Calculated properties

PtNbS4 (space group No. 10)
functional: PBE+rVV10L
density of states within about 0.2 eV of the Fermi level: 0.614 states/eV per atom

MnFe3B4 (space group Pm)
functional: PW91
density of states within about 0.2 eV of the Fermi level: 0.610 states/eV per atom
spin polarisation near the Fermi level: -65.93 %
largest spin moment on one atom: 1.719 μB

Na2BaS2 (space group No. 164)
functional: MACE-MPA-0 (machine-learned potential)
shear modulus (Hill average): 22.52 GPa
Young's modulus (Hill average): 55.91 GPa
elastic constant C11: 67.68 GPa
elastic constant C12: 22.19 GPa
elastic constant C13: 22.57 GPa
elastic constant C33: 55.66 GPa

Ni2Co2GeSi3 (space group No. 6)
functional: r²SCAN
density of states within about 0.2 eV of the Fermi level: 0.328 states/eV per atom

Si3Ge5 (space group No. 6)
functional: MS2
calculated band gap: 0.65 eV

GaBN2 (space group P-6m2)
functional: HSE
calculated smallest direct gap: 3.103 eV

Al2RhCo (space group No. 123)
functional: GGA-PBE
density of states within about 0.2 eV of the Fermi level: 0.332 states/eV per atom
mean Fermi velocity: 3.755 10⁵ m/s
spin polarisation near the Fermi level: 33.28 %
shear modulus (Hill average): 107.0 GPa
Young's modulus (Hill average): 269.3 GPa
elastic constant C11: 295.8 GPa

Cs5Co2FeO6 (space group I-42d)
functional: PBE+U
formation energy: -1.48 eV per atom

Gd2BaTe4 (space group No. 62)
functional: PBE+U
volume: 36.9 Å³ per atom
experimental value: volume = 35.64 Å³/atom (diffraction)

Nb2TaSrO6 (space group No. 38), -3% biaxial strain in the (100) plane, other dimensions held
functional: LDA
density of states within about 0.2 eV of the Fermi level: 0.406 states/eV per atom
energy relative to the unstrained cell: 36.40 meV/atom
mean in-plane stress, positive in tension: -16.76 GPa

GeBiSbS4, isolated sheet
functional: LAK
remark: doubtful
ionization energy: 6.06 eV

PbGe5C6 (space group No. 156)
functional: GFN1-xTB (tight binding)
electron effective mass: 0.39 electron masses

SnGe (space group No. 216)
functional: GGA-PBE
volume: 30.5 Å³ per atom

AlIn2As3 (space group No. 164)
functional: GGA-PBEsol
density of states within about 0.4 eV of the Fermi level: 0.450 states/eV per atom

PbC5 (space group No. 156)
functional: rSCAN
density of states within about 0.2 eV of the Fermi level: 0.148 states/eV per atom

In5PAs2Sb2 (space group Cm), -3.6% biaxial strain in the (010) plane
functional: GGA-PBEsol
remark: doubtful
energy relative to the unstrained cell: 24.06 meV/atom